Simulation summary

HSE12s run on Mn2CoZn (P4mm, #99), at 10 GPa finished: magnetic moment = 2.70 μB/atom
TASK run on Ba4H4At3Br (I4mm) finished: harmonic mean of the directional hole effective masses = 0.746 m₀
DFT-PBEsol run on Nb2Ge (P4/nmm, #129) (remark: without LO-TO splitting) finished: maximum zone-center phonon frequency (no LO-TO splitting) = 320 1/cm
DFT-r2SCAN run on Ti4BO (P2/m, #10) finished: N(E) within ~0.2 eV of E_F = 0.771 states/eV per atom
DFT-r2SCAN run on ScTiRe4 (F-43m), on the lattice of ScTiMn4 finished: mean nearest-neighbour (NN) spacing = 2.570 angstrom, average Re-site bond length (6 nearest neighbors) = 2.431 angstrom
DFT-r2SCAN run on LuZnNO (P4/mmm) finished: E_f = -1.81 eV atom⁻¹
MACE-MPA-0 (machine-learned potential) run on CdBe3S3Se (Pmm2, #25), under uniaxial strain of -1.5% in the [100] direction finished: lowest optical phonon frequency at Γ (imaginary shown as negative) = 67.58 1/cm
DFT (LDA) run on Al3Ga5C2O8 (P1, #1) (remark: doubtful: it includes the strain energy of another functional's geometry) finished: mixing enthalpy with respect to Cmc21 Al4CO4 and Cmc21 Ga4CO4 = -1.613 meV atom⁻¹
rVV10 run on CrSeTe (P3m1, #156) finished: N(E) within ~0.2 eV of E_F = 0.553 states/eV per atom, avg. Fermi velocity v_F = 4.245 10⁵ m/s, spin polarization near the Fermi level = 52.63 %, largest atomic spin magnetic moment = 2.609 Bohr magnetons
DFT-r2SCAN run on α-anhydrous cadmium sulfate (Pmn2_1, #31), at 4 GPa finished: lattice parameter along the a axis = 6.564 angstrom, unit-cell edge length b = 4.598 angstrom, c = 4.635 angstrom, density = 4.949 g/cm^3, mean nearest-neighbour (NN) spacing = 1.597 angstrom, shortest S–neighbor distance in the first coordination shell = 1.469 angstrom [measured: CdSO4 (Pmn21): a = 6.558, b = 4.698, c = 4.719 Å (diffraction, on the paper's own axes); CdSO4 (Pmn21) at ambient pressure: density 4.691 g/cm³ (293 K)]
AM05 run on Ba3La4O9 (R3, #146) (remark: doubtful: it includes the strain energy of another functional's geometry) finished: E_f = -3.00 eV atom⁻¹
DFT-PBEsol run on LaYO2 (R-3m, #166), at 4.5 GPa finished: volume per atom = 19.5 Å3/atom
DFT-r2SCAN run on Nb6V (C2/m, #12) finished: average V-site bond length (8 nearest neighbors) = 2.779 angstrom
DFT-r2SCAN run on ZnZr3N4 (I4/mmm, #139) finished: volume per atom = 11.7 Å3/atom
rev-vdW-DF2 run on CoNiSi2 (Pmc2_1, #26) finished: N(E) within ~0.2 eV of E_F = 0.333 states/eV per atom
DFT (LDA) run on BaMg2SeS2 (Immm, #71), under uniaxial strain of -1.5% in the [001] direction finished: volume per atom = 22.7 Å3/atom
DFT-PBEsol run on TiIrCoAl (F-43m, #216), at the lattice parameters of HfIrCoAl finished: magnetic moment = 0.25 μB/atom
MGGAC run on L12 PtNi3 (Pm-3m) finished: N(E) within ~0.2 eV of E_F = 1.145 states/eV per atom, avg. Fermi velocity v_F = 2.968 10⁵ m/s, spin polarization near the Fermi level = -72.95 %, largest atomic spin magnetic moment = 0.881 Bohr magnetons
GFN1-xTB (tight binding) run on B1 titanium(IV) carbide, +2% axial strain along [111] at fixed cross-section (remark: without LO-TO splitting) finished: maximum zone-center phonon frequency (no LO-TO splitting) = 363 1/cm
MACE-MPA-0+D3(BJ) (machine-learned potential) run on ScSeF (C2/m, #12), +1.5% (001) biaxial strain (remark: without LO-TO splitting) finished: maximum zone-center phonon frequency (no LO-TO splitting) = 345 1/cm
DFT-HSE06 run on Zn3PI3 (Pm, #6), under uniaxial strain of -3.6% in the [100] direction finished: computed minimum direct energy gap = 2.975 eV
DFT-HSE06 run on Fr2MoCuI6 (Fm-3m, #225), at 1 GPa (remark: not the ground state) finished: largest atomic spin magnetic moment = 2.586 Bohr magnetons
SevenNet-0 (machine-learned potential) run on SrRh2B2N (I4/mmm, #139) finished: lowest optical phonon frequency at Γ (imaginary shown as negative) = 97.63 1/cm
PET-OMat-S (machine-learned potential) run on Rh2O3(II)-type diindium trioxide, +3% (010) biaxial strain finished: volume per atom = 13.3 Å3/atom [measured: unstrained In2O3 (R-3c): volume 12.61 Å³/atom (diffraction)]
GW (G0W0 from r2SCAN) run on Ag2ZnO4 (I4_1/a, #88) finished: computed band gap = 1.85 eV
PET-OMAD-S (machine-learned potential) run on Ba2RhVO6 (Fm-3m, #225) finished: longitudinal wave velocity of the polycrystalline aggregate = 6.460 km s⁻¹, aggregate shear-wave velocity V_S = 3.566 km s⁻¹, Debye temperature derived from elastic moduli = 513.9 K
r2SCAN+SOC run on HfPt2 (Cmcm) finished: volume per atom = 17.0 Å3/atom
optPBE-vdW run on W2SnSe5Te (Cm, #8) (remark: doubtful: the gap is so narrow that the bands may be crossed or inverted) finished: computed band gap = 0.03 eV
DFT-PBEsol run on ZnHg3Se4 (R3m, #160) finished: E_f = -0.30 eV atom⁻¹
rVV10 run on C2H3AgClN (P21/m) finished: lowest optical phonon frequency at Γ (imaginary shown as negative) = 23.81 1/cm
HSE06+D3(BJ) run on 3R-tungsten(IV) sulfide (R3m, #160), +1.5% (0001) biaxial strain finished: computed minimum direct energy gap = 2.109 eV [measured: unstrained WS2 (3R, R3m): smallest direct gap 2.06 eV (77 K, A exciton transition energy, exciton binding not added)]
PBEsol+U run on Ag3CuCl4 (I-42m, #121), +3.6% (100) biaxial strain finished: computed minimum direct energy gap = 1.009 eV